Computed values

## NbFe$_{2}$Pd$_{9}$ in P4/mmm, #123, neutral interstitial boron atom, 48-atom cell, from the pure elements
PET-OMat-S (machine-learned potential) results
remark: not the ground state
E$_{f}$: 0.16 eV

## Tl$_{2}$Sn$_{2}$S$_{3}$ in C2/c, #15, indium dopant on a tin site, 1 in 8
r2SCAN results
total magnetic moment per cell: 1 μ_B
largest single-site spin moment (m$_{max}$): 0.193 μ_B

## BeZnS$_{2}$ in Pmn2$_{1}$, #31, (010) surface plane, 21.7 Å film
r2SCAN results
electron affinity χ: 2.94 eV

## Ni$_{2}$ZnAl$_{2}$ in P4/mbm, #127, lithium dopant on a zinc site, 12.5% Li
LDA results
density of states within about 0.4 eV of the Fermi energy: 0.275 states/eV per atom

## ilmenite-type MgGeO$_{3}$ in R$\bar{3}$, #148, sulfur dopant on an oxygen site, 4.17% S
HISS results
remark: doubtful: the cell isn't fully relaxed
calculated widest band gap in the vicinity of the Fermi level: 5.949 eV
calculated energy gap between occupied and unoccupied states: 5.949 eV
lab value: undoped MgGeO3 (Pbca): optical gap = 5.68 eV (polycrystal, 295 K, diffuse reflectance)

## CaYNi$_{4}$Si$_{4}$ in Cmmm, #65
AM05 results
density of states within about 0.4 eV of the Fermi energy: 0.623 states/eV per atom

## BaRuIrAs$_{2}$ in I$\bar{4}$m2, #119, (100) surface plane, 6.1 Å film
HSE06 results
calculated band gap: 0.00 eV

## RuCo$_{2}$Cu in I$\bar{4}$m2, #119, (100) surface plane, 7.0 Å film
rMS-RPBEl results
net magnetization: 1.37 μ_B/atom